Calculated properties

Al2 Be2 Y1 (I4/mmm, tetragonal); r²SCAN; volume per atom 15.7 Å^3/atom
As2 Mn2 Zn1 (C2/m, monoclinic); r2SCAN+rVV10; volume per atom 19.7 Å^3/atom; vs observed: As2 Mn2 Zn1 (P-3m1): volume 19.13 Å³/atom (diffraction)
BiTaO4 (bismuth orthotantalate) (P2/c, monoclinic); HSE; volume per atom 13.3 Å^3/atom; vs observed: BiTaO4 (Pnna): volume 13.72 Å³/atom (diffraction)
Ag1 Bi1 P2 Se6 (P312, trigonal); HSE; volume per atom 30.2 Å^3/atom; vs observed: Ag1 Bi1 P2 Se6 (R-3): volume 25.30 Å³/atom (293 K, diffraction)
Au1 Lu1 S2 (R-3m, rhombohedral); r2SCAN+rVV10; volume per atom 24.6 Å^3/atom
CuAu-ordered copper gallium ditelluride; r2SCAN+rVV10; volume per atom 26.9 Å^3/atom
S2 Sr1 Y1 (P63/mmc, hexagonal); r²SCAN; volume per atom 24.0 Å^3/atom
HCN (prussic acid) (Imm2, orthorhombic); rev-vdW-DF2; volume per atom 13.3 Å^3/atom
B1 Cs1 O1 S1 (Cmc21, orthorhombic); r2SCAN+rVV10; volume per atom 24.7 Å^3/atom
Al1 Ca1 Pt1 (Cmcm, orthorhombic); r²SCAN; volume per atom 20.3 Å^3/atom; vs observed: Al1 Ca1 Pt1 (Pnma): volume 19.82 Å³/atom (293 K, diffraction)
Al1 Ba1 Sn1 (P-6m2, hexagonal); r2SCAN+rVV10; volume per atom 32.1 Å^3/atom
La17 O48 Sc15 (P-1, triclinic); r²SCAN; volume per atom 13.6 Å^3/atom
Al1 O1 Zr2 (P63/mmc, hexagonal); r²SCAN; volume per atom 16.0 Å^3/atom
Al1 Cl6 Cs2 Li1 (Fm-3m, cubic); r2SCAN+rVV10; volume per atom 24.9 Å^3/atom
Rh7 Zr13 (P3m1, trigonal); r²SCAN; volume per atom 20.2 Å^3/atom
Co1 In1 Rh2 (Fm-3m, cubic); r²SCAN; volume per atom 14.7 Å^3/atom